Al5N3O3 in Pmm2, orthorhombic by GGA-PBEsol (remark: doubtful) → hole mass (harmonic mean over directions) 2.375 m_e
CoCu5 in P4/mmm, tetragonal by GGA-PBEsol → density of states within about 0.2 eV of the Fermi level 0.616 states/eV per atom, spin polarisation near the Fermi level -50.03 %, shear modulus (Hill average) 64.23 GPa, Young's modulus (Hill average) 172.0 GPa, elastic constant C11 296.4 GPa, elastic constant C12 90.61 GPa
ordered GaP0.6Sb0.4 in I-4m2, tetragonal by GGA-PBEsol → elastic constant C13 49.24 GPa, elastic constant C33 106.4 GPa, elastic constant C44 49.75 GPa, Poisson's ratio (Hill average) 0.251, Vickers hardness (empirical estimate) 6.210 GPa, longitudinal speed of sound in a polycrystal 5.024 km/s
SrMg3Pd2 in P6/mmm, hexagonal by TPSS → density of states within about 0.2 eV of the Fermi level 0.432 states/eV per atom
BaO3 in Aea2, orthorhombic by SevenNet-0+D3(BJ) (machine-learned potential) → volume 17 Å³/atom
TiOs2Sn in Fm-3m, cubic by PET-MAD-S 1.6 (machine-learned potential) → bulk modulus 228 GPa
Ru2CuAl in P4/mmm, tetragonal by r2SCAN-L → formation energy -0.1 eV/atom
BiPSe2I2 in Pm, monoclinic by RPA@r2SCAN → formation energy -0.3 eV/atom
Lu2BiAsO8 in C2, +2.4% biaxial strain in the (001) plane, other dimensions held by r²SCAN (remark: without LO-TO splitting) → highest zone-center phonon frequency 753 cm-1
NaLiZrSe3 in C2/m, monoclinic, under biaxial strain of +0.8% in the (001) plane by r²SCAN (remark: without LO-TO splitting) → highest zone-center phonon frequency 277 cm-1
T′-phase La2CuO4 by r2SCAN+rVV10 → density of states within about 0.2 eV of the Fermi level 0.106 states/eV per atom
kesterite Cu2ZnSnSe4 by HLE16 → theoretical band gap 0.6 eV; vs measured: band gap = 0.98 eV (powder, diffuse reflectance)
Ca2Rh6GaSnGe2 in P-6m2, hexagonal by GGA-PBEsol → formation energy -0.6 eV/atom
Li2RaGeSe4 in I-42m, +0.8% biaxial strain in the (001) plane by PET-MAD-S 1.6 (machine-learned potential) (remark: without LO-TO splitting) → highest zone-center phonon frequency 266 cm-1
YScCu in P4/nmm by GGA-PBEsol → lowest optical phonon at the zone centre (negative if imaginary) 82.54 cm⁻¹
YMn2GeSi in I4mm by HSE12s → net magnetic moment 1.6 μB/atom
K3PS4 in I-43m by PET-MAD-S 1.6+D3(BJ) (machine-learned potential) → lowest optical phonon at the zone centre (negative if imaginary) 65.40 cm⁻¹
Ba2SrRuS6 in I4/m, tetragonal by r²SCAN → formation energy -1.4 eV/atom
Mo2SiGe in Pmmm by vdW-DF-cx → density of states within about 0.2 eV of the Fermi level 0.822 states/eV per atom, mean Fermi velocity 5.163 10⁵ m/s
Ti4IrCu3 in P4mm by vdW-DF-cx → density of states within about 0.2 eV of the Fermi level 0.704 states/eV per atom
NbGa in Cmcm, -1.5% biaxial strain in the (010) plane, other dimensions held by HSEsol (remark: doubtful: the average over energy may be far from the value at the Fermi level itself, and can even change the other way) → density of states within about 0.2 eV of the Fermi level 0.185 states/eV per atom
TiNiCo4 in F-43m, cubic by RPA@PBEsol (remark: doubtful: it includes the strain energy of another functional's geometry) → formation energy -0.1 eV/atom
ordered In0.5Al0.5Ag3 in P4/mmm, tetragonal by r2SCAN+D3(BJ) → volume 17 Å³/atom
CdHg3Te4 in R3m, at 1.5 GPa by HISS → theoretical band gap 0.6 eV
HfTa2Cu in P4/mmm, tetragonal by BEEF-vdW → density of states within about 0.4 eV of the Fermi level 0.989 states/eV per atom
Ta3AlC2 in P63/mmc, hexagonal, +1.5% [0001] uniaxial strain by DFT-LDA → density of states within about 0.4 eV of the Fermi level 0.187 states/eV per atom
Ni2AgSn in P63/mmc, hexagonal by HSE (remark: without LO-TO splitting) → highest zone-center phonon frequency 230 cm-1
ordered CdS0.2Se0.2Te0.6 in R3m, rhombohedral by PET-MAD-S 1.6 (machine-learned potential) → bulk modulus 42 GPa
HfZrN in Pmn21, orthorhombic by HSE → formation energy -1.3 eV/atom
WCoAl5 in P4/mmm, tetragonal by GGA-PBEsol → density of states within about 0.2 eV of the Fermi level 0.614 states/eV per atom, shear modulus (Hill average) 68.96 GPa, Young's modulus (Hill average) 178.2 GPa, elastic constant C11 215.9 GPa, elastic constant C12 94.29 GPa, elastic constant C13 103.6 GPa
TiPtCuAl in F-43m, cubic, in the unit cell of TiNiCuAl by AM05 → density of states within about 0.2 eV of the Fermi level 0.323 states/eV per atom, mean Fermi velocity 2.408 10⁵ m/s
In6P5Sb in C222, on the lattice of In6P5As by r²SCAN → mean distance to the nearest neighbour 2.553 Å, mean distance from the Sb site to its 4 nearest neighbours 2.730 Å